Computed values

- InBAsP in Pmm2: PET-OMat-S (machine-learned potential) bulk modulus 81 GPa
- PtSi in P63mc: DFT-PBE bulk modulus 102 GPa
- trigonal Zn₂NI in P3m1, No. 156: vdW-DF-cx bulk modulus 52 GPa
- monoclinic Sn₂Cu₃Ag₃ in Pm, No. 6: PET-OMat-S (machine-learned potential) bulk modulus 86 GPa
- Ta3S4 in P63/m: SevenNet-l3i5 (machine-learned potential) bulk modulus 92 GPa
- awaruite (FeNi₃): PW91 bulk modulus 195 GPa
- monoclinic AgKGeS₃ in P2₁, No. 4: PET-MAD-S 1.6 (machine-learned potential) bulk modulus 23 GPa
- monoclinic ordered HfS₀.₅Se₁.₅ in C2, No. 5: MACE-MPA-0 (machine-learned potential) bulk modulus 10 GPa
- orthorhombic ordered Ba₀.₅Ca₀.₅PdSi in Pmm2, No. 25: PET-MAD-S 1.6 (machine-learned potential) bulk modulus 72 GPa
- monoclinic ordered InP₀.₅As₀.₅ in Pm, No. 6: PET-OMat-S (machine-learned potential) bulk modulus 53 GPa
- trigonal ordered Ga₂.₅Al₀.₅N₂As in P3m1, No. 156: DFT-PBEsol bulk modulus 115 GPa
- orthorhombic CoCrB₂ in Amm2, No. 38: PET-OMat-S (machine-learned potential) bulk modulus 282 GPa
- orthorhombic AgNb in Cmmm, No. 65: MACE-MPA-0 (machine-learned potential) (remark: doubtful: it relaxed to a cell whose proportions differ from the given one's by over 8%) bulk modulus 139 GPa
- trigonal ordered CuIn₀.₅Ga₀.₅O₂ in P-3m1, No. 164: RPBE bulk modulus 116 GPa
- monoclinic ordered GaTe₀.₅Se₀.₂₅S₀.₂₅ in Cm, No. 8: PBE+D3(BJ) bulk modulus 29 GPa
- Mg2NiCd2Zn in F222: PET-OMat-S (machine-learned potential) bulk modulus 62 GPa
- trigonal S in P3₂21, No. 154: DFT (LDA) (remark: doubtful: it relaxed to a cell whose proportions differ from the given one's by over 8%) bulk modulus 26 GPa [measured: S (amorphous, glassy): bulk modulus = 7.9 GPa (273 K)]
- tetragonal AlZrC₂ in P4/mmm, No. 123: DFT-r2SCAN bulk modulus 197 GPa
- trigonal Al₂Au in P-3m1, No. 164: PET-OMat-S (machine-learned potential) bulk modulus 97 GPa
- InGaAlSb3 in P1, P1 order with 62% unlike pairs: PET-OMAD-S (machine-learned potential) bulk modulus 46 GPa
- monoclinic ordered PbS₀.₉Se₀.₁ in C2/m, No. 12: PET-OMAD-S (machine-learned potential) bulk modulus 53 GPa
- hexagonal Na₂Se in P6₃/mmc, No. 194, in the unit cell of Na₂S: PBE+D4 bulk modulus 43 GPa
- trigonal HfSi₅C₆ in P3m1, No. 156: GFN1-xTB (tight binding) (remark: doubtful: the cell is unstable against strain in DFT) bulk modulus 176 GPa
- Co4GeSn in P-6m2: MACE-MPA-0 (machine-learned potential) bulk modulus 182 GPa
- PtSTe in F-43m: WC bulk modulus 49 GPa
- Sc2GaAlO6 in R3: SevenNet-l3i5 (machine-learned potential) bulk modulus 176 GPa
- rock salt ScN in Fm-3m, No. 225: DFT-PBE bulk modulus 198 GPa [measured: bulk modulus = 221 GPa (powder, synchrotron XRD in a diamond anvil cell to 53.9 GPa)]
- tetragonal WP in I4₁md, No. 109: DFT-r2SCAN bulk modulus 253 GPa
- monoclinic ordered Zr₀.₅Ti₀.₅H in Pm, No. 6: PET-MAD-S 1.6 (machine-learned potential) bulk modulus 104 GPa
- zinc blende GaAs: DFT-PBE bulk modulus 63 GPa [measured: bulk modulus = 75.5 GPa (300 K, adiabatic)]
- rhombohedral ordered PbHf₀.₅Zr₀.₅O₃ in R3m, No. 160: DFT-PBE bulk modulus 124 GPa
- tetragonal InRbS₂ in I4/mcm, No. 140: DFT-PBEsol bulk modulus 25 GPa